DFT results

Task: estimate the LAK result for Fe3Si (triiron silicide) (space group Pm-3m, No. 221).
Answer: computed bandgap 0.00 eV
As measured, Fe3Si (Fm-3m) has a band gap of 0 eV (metallic, no gap).

Task: estimate the HSE06@PBE result for MgCdZn2O4 (space group Amm2) (+1.6% uniaxial strain along [010]).
Answer: computed Eg (direct) 2.260 eV

Task: estimate the AM05 result for wurtzite indium(III) phosphide (space group P6_3mc, No. 186).
Answer: computed bandgap 0.72 eV
Measurements on InP (P63mc) find a band gap of 1.42 eV (nanostructure, 300 K, photoluminescence).

Task: estimate the LAK result for WMoGe2Si2 (space group Cmmm, No. 65) (strained +2.25% in shear between [100] and [010]).
Answer: computed bandgap 0.00 eV

Task: estimate the PBE result for a freestanding sheet of PdTa2S3Se3 (uniaxially strained in-plane by +4.8%, normal to a shortest lattice vector, remaining dimensions unchanged).
Answer: computed bandgap 0.00 eV

Q: What does vdW-DF-cx give for Mo6C5 (space group C2/m, No. 12) (+3% strain along the [100] axis, no transverse cell relaxation)?
A: The density of states within about 0.4 eV of the Fermi energy is 0.600 states/eV per atom.

Q: What does r2SCAN give for Nb2S2SeTe (space group P3m1)?
A: The density of states within about 0.2 eV of the Fermi energy is 0.964 states/eV per atom.

Q: What does PBE give for LaIn3 (space group Pm-3m)?
A: The minimum optical phonon frequency ω_min at the Γ point (imaginary modes negative) is 69.48 cm-1.